When Mg3ZnGe4O12 (C2) is calculated with DFT-PBEsol, the average volume per atom is 11.0 Å³/atom.
We ran MACE-MPA-0 (machine-learned potential) on R-niobium(V) oxide and found that its average volume per atom is 14.7 Å³/atom. In the lab, it shows a volume of 14.64 Å³/atom (diffraction).
We ran DFT-PBE on TiIrSi2 (Pmc21) and found that its average volume per atom is 14.3 Å³/atom.
We ran MACE-MPA-0 (machine-learned potential) on NiAs-type PtSn (P63/mmc) and found that its average volume per atom is 20.9 Å³/atom. Experimentally, PtSn (P63/mmc) has a volume of 19.78 Å³/atom (diffraction).
When Cd (Fm-3m) is calculated with DFT-PBEsol, the average volume per atom is 20.7 Å³/atom. When Cd (P63/mmc) is measured, the volume is 21.59 Å³/atom (diffraction).
We ran DFT-r2SCAN on ZnGeN2 (P21/c) and found that its average volume per atom is 11.9 Å³/atom. Experiment gives ZnGeN2 (Pna21) a volume of 11.40 Å³/atom (diffraction).
We ran DFT-PBEsol on tetragonal PtNiGeSi (P4mm, No. 99) and found that its average volume per atom is 13.6 Å³/atom.
When monoclinic PtPdTe<sub>4</sub> (P2<sub>1</sub>/c, No. 14) is calculated with PET-OMAD-S (machine-learned potential), the average volume per atom is 23.8 Å³/atom.
When MnCdV2O7 (C2) is calculated with PET-OMat-S (machine-learned potential), the average volume per atom is 14.2 Å³/atom.
When tetragonal CrCo<sub>2</sub> (I4/mmm, No. 139) is calculated with MEAM (force field), the average volume per atom is 11.2 Å³/atom.
When cubic calcium fluoride (Fm-3m, No. 225) is calculated with DFT (LDA), the average volume per atom is 12.7 Å³/atom. In experiments on it, the volume is 13.58 Å³/atom (diffraction).
When tetragonal BaTiO3 (P4mm) is calculated with PET-OMat-S+D3(BJ) (machine-learned potential), the average volume per atom is 13.1 Å³/atom. Measurements on it find a volume of 12.86 Å³/atom (diffraction).
When trigonal Si<sub>3</sub>CGe<sub>2</sub> (P3m1, No. 156) is calculated with PET-MAD-S 1.6 (machine-learned potential), the average volume per atom is 17.4 Å³/atom.
We ran PET-OMAD-S+D3(BJ) (machine-learned potential) on Sn5GeC6 (P31m) and found that its average volume per atom is 14.9 Å³/atom.
When monoclinic TiRuV<sub>4</sub>W<sub>2</sub>O<sub>20</sub> (Pm, No. 6) is calculated with PET-OMat-S (machine-learned potential), the average volume per atom is 16.4 Å³/atom.
When tetragonal RuCuAl<sub>4</sub> (I422, No. 97) is calculated with DFT-PBEsol, the average volume per atom is 15.1 Å³/atom.
We ran PET-OMAD-S (machine-learned potential) on orthorhombic Ba<sub>3</sub>Al<sub>2</sub>Si<sub>2</sub> (Immm, No. 71) and found that its average volume per atom is 30.2 Å³/atom. As measured, it has a volume of 29.86 Å³/atom (diffraction).
When In6AlGaP8 (Pm) is calculated with DFT-PBEsol, the average volume per atom is 24.1 Å³/atom.
We ran DFT-PBEsol on HfZr2N3 (P-3m1) and found that its average volume per atom is 11.6 Å³/atom.
We ran PET-OMat-S (machine-learned potential) on monoclinic Sc<sub>2</sub>AlN<sub>3</sub> (C2/c, No. 15) and found that its average volume per atom is 10.6 Å³/atom.
We ran SevenNet-l3i5 (machine-learned potential) on monoclinic TiGe<sub>2</sub>O<sub>6</sub> (C2, No. 5) and found that its average volume per atom is 16.3 Å³/atom.
We ran rVV10 on Cd2AsPSe6 (R3) and found that its average volume per atom is 26.0 Å³/atom.
When MgZnO2 (C2/m) is calculated with DFT-PBE, the average volume per atom is 9.9 Å³/atom.
When HfTi3S2O6 (C2/m) is calculated with DFT-PBE, the average volume per atom is 13.0 Å³/atom.